Calculated properties

formula	symmetry	case	functional	remark	result	observed
HfZrIr6B	F-43m	+1.5% biaxial strain in the (001) plane	SevenNet-0 (machine-learned potential)	-	energy relative to the unstrained cell 6.529 meV/atom; mean in-plane stress, positive in tension 4.600 GPa	-
Ag₃BiSe₄	I4̄2m	-	vdW-DF-cx	-	volume 28.1 Å³/atom	-
GeS₂	P4₂/nmc	1 GPa	HSE06+D3	-	lattice constant a 3.457 Å; lattice constant c 11.01 Å; density 3.450 g/cm³; mean distance to the nearest neighbour 2.223 Å; shortest distance from S to its first shell of neighbours 2.223 Å; longest distance from S to its first shell of neighbours 2.223 Å	GeS2 (P42/nmc) at ambient pressure: a = 3.469, c = 10.975 Å (powder, Rietveld refinement); GeS2 (orthorhombic, Fdd2) at ambient pressure: density 2.94 g/cm³ (single crystal)
CsRb₂Au₃Sb₂	R3̄m	-	HSE12	-	computed band gap 1.84 eV	-
ordered TaZr₀.₅Ti₀.₅Si₂	Pm	-	DFT (PBEsol)	-	volume 15.4 Å³/atom	-
Nb₂VW₃	P4/mmm	-	DFT (r2SCAN)	-	density 13.61 g/cm³; mean distance to the nearest neighbour 2.736 Å; lattice constant a 3.180 Å; lattice constant c 9.511 Å; mean distance from the Nb site to its 14 nearest neighbours 2.951 Å	-
BaFe₂Se₄	I4/m	+1.5% (001) biaxial strain	r2SCAN+rVV10	not the ground state	density of states within about 0.2 eV of the Fermi level 0.368 states/eV per atom; spin polarisation near the Fermi level 90.65 %; largest spin moment on one atom 2.647 μB	unstrained BaFe2Se4 (I4/m): ordered moment 2.09 μB (for Fe, 2 K, neutron powder diffraction)
AlBNSb	P3m1	-	HLE17	-	density of states within about 0.4 eV of the Fermi level 0.236 states/eV per atom	-